| formula | space group | system | functional | remark | computed E_gap [eV] | measured |
|---|---|---|---|---|---|---|
| bismuth scandium iron oxide (Bi2ScFeO6) | R3 | - | SCAN | - | 1.8 | - |
| CdSb4 | P21/c | (001) surface, 13.6 Å film | PBE | doubtful: the gap is so narrow that the bands may be crossed or inverted | 0.0 | - |
| ordered Zn0.5Cd0.5O | P4/mmm | - | PBE+D4 | - | 0.0 | - |
| (010) ordered Sn0.5Si0.5O2 surface | Pc | 10.7 Å thick | HSE06@PBE | - | 4.5 | - |
| (11-20) ordered GaP0.5As0.5 surface | P3m1 | 9.8 Å thick | HSE06@PBE | - | 2.0 | bulk GaP0.5As0.5 (alloy, F-43m): band gap 2.05 eV |
| chalcopyrite AgGaS2 | I-42d | (110) surface, 10.0 Å film | HSE06@PBE | - | 2.8 | bulk AgGaS2 (I-42d): band gap 2.7 eV |
| GeN4Si2 | P2_1/m | - | r2SCAN | - | 4.3 | - |
| Mg2Zn intermetallic | - | (001) surface slab, roughly 14 angstroms thick | PBEsol | - | 0.0 | - |
| copper zinc selenide (CuZnSe2) | R3m | (11-20) surface plane, 5.8 Å thick | r2SCAN | - | 0.0 | - |
| CdCl2 | R-3m | sheet, 3 layers | HSE06@PBE | - | 4.9 | bulk CdCl2 (R-3m): band gap 6.4 eV (single crystal, near-normal-incidence reflectance) |
| α-Bi2Se3 | - | two-dimensional (2D) nanosheet, 1 layer thick | PBE+D3 | - | 0.9 | Bi2Se3 (tetradymite-type, 2 quintuple layers, R-3m): optical gap 0.8 eV (few layers, film, 2 layers, optical absorption) |
| (110) Cd3Se2Te surface | Cmc2_1 | 4.3 Å thick | PBEsol | - | 2.2 | - |